| crystal | space group | system | functional | remark | result | experiment |
|---|---|---|---|---|---|---|
| MgGeN₂ | P3m1 | - | HSE06@PBE | - | calculated energy gap 1.39 eV | MgGeN2 (Pna21): band gap 4.28 eV (film, optical transmittance) |
| WS2 | - | sheet | DFT-PBEsol | - | ionization energy 5.71 eV | - |
| Au₂CuIn | P4/mmm | neutral In-on-Au antisite (In(Au)), under +1% of biaxial strain in the (001) plane, 32-atom cell, from the pure elements | MACE-MPA-0 (machine-learned potential) | - | energy of formation 0.43 eV | - |
| scheelite-type HfGeO₄ | - | neutral Hf vacancy (V(Hf)), 24-atom cell | r2SCAN+D3(BJ) | - | calculated maximum bandgap in the neighbourhood of the Fermi energy 3.009 eV; calculated occupied-unoccupied gap 0.000 eV | - |
| InGa₂Al₃N₆ | Cm | - | PET-OMat-S (machine-learned potential) | - | cell volume per atom 11.8 Å3/atom | - |
| AlBN₂ | P4̄m2 | - | PBEsol+D3 | - | calculated maximum bandgap in the neighbourhood of the Fermi energy 2.926 eV; calculated occupied-unoccupied gap 2.926 eV | - |
| Ta3Nb3C5N | Pm | - | MACE-MPA-0 (machine-learned potential) | - | Hill shear modulus 77.58 GPa; E_Hill 211.5 GPa; highest phonon frequency at q = 0 for the cell used in the calculation 738.9 1/cm; Voigt-Reuss-Hill Poisson ratio ν_VRH 0.363; longitudinal acoustic velocity (polycrystalline average) 5.929 km/s; vt (polycrystal) 2.746 km/s | - |
| ordered Si₁.₅Ge₀.₅C | Pmm2 | - | DFT-PBEsol | - | D(E) averaged from about 0.4 eV below to about 0.4 eV above EF 0.134 states/eV per atom | - |
| NiSi₂ | Fm3̄m | Co incorporated on the Ni sublattice (Co(Ni)), 1 in 8 | SevenNet-l3i5 (machine-learned potential) | - | substitution energy E_sub -0.51 eV | - |
| TiSiC2 | P63mc | (10-10) surface, 8.4 Å film | PET-OMAD-S (machine-learned potential) | - | surface formation energy 1.96 J m⁻² | - |
| WSn₂ | P6₂22 | - | DFT-PBE | - | lattice constant a 5.251 angstrom; c-axis length 7.521 angstrom; D_calc 11.69 g/cm³; average nearest-neighbor distance ⟨dNN⟩ 2.924 angstrom; minimum distance between any two atoms 2.924 angstrom | - |
| PtCuAsS₂ | Cmc2₁ | Ni incorporated on the Pt sublattice (Ni(Pt)), 1 in 6 | revPBE | doubtful: it includes the strain energy of another functional's geometry | substitution energy E_sub 0.61 eV | - |
| ordered Li₂Mg₀.₅Zn₀.₅Si₀.₅Ge₀.₅O₄ | Pm | - | DFT-PBEsol | - | ΔHf -2.28 eV/atom | - |
| (100)-oriented ordered W₀.₄Mo₀.₆ surface | C2/m | 19.2 Å film | DFT-PBE | doubtful: it includes the strain energy of another functional's geometry | surface formation energy 3.06 J m⁻² | - |
| (100)-oriented t-ZrO₂ surface | - | 3.6 Å film | DFT (LDA) | - | ionization energy 6.44 eV | - |
| zinc-blende InSb | F4̄3m | - | PBE+D4 | - | cell volume per atom 35.0 Å3/atom | volume 33.85 Å³/atom (diffraction) |
| TaWMo₃P₅ | P3m1 | - | DFT (r2SCAN) | - | D(E) averaged from about 0.4 eV below to about 0.4 eV above EF 0.409 states/eV per atom | - |
| (110)-oriented Heusler VMn₂Al surface | - | 10.1 Å film | DFT (r2SCAN) | doubtful | D(E) averaged from about 0.2 eV below to about 0.2 eV above EF 0.442 states/eV per atom; spin polarisation in the vicinity of the Fermi level 18.59 %; highest spin moment of any atom 3.720 μB | - |
| Ba₃LaAs₂ | Immm | - | DFT-PBEsol | - | cell volume per atom 33.5 Å3/atom | - |
| GeSe | - | As incorporated on the Se sublattice (As(Se)) in a sheet, under -1% of biaxial strain in its plane, 1 in 16 | DFT-PBE | - | substitution energy E_sub 1.44 eV | - |
| In₂GaAs₃ | P3m1 | - | HSEsol | - | calculated energy gap 0.35 eV | - |
| In₂GaSb₃ | I4̄m2 | - | PET-OMat-S (machine-learned potential) | - | bulk modulus 37 GPa | - |
| Zn₂PBr | R3m | 2D sheet, 1 layer | PBE+D3(BJ) | - | average electron effective mass 0.24 mₑ | - |
| Mg₂SnBr₆ | C2/m | - | PBE+D3(BJ) | - | mean layer spacing 6.359 angstrom | - |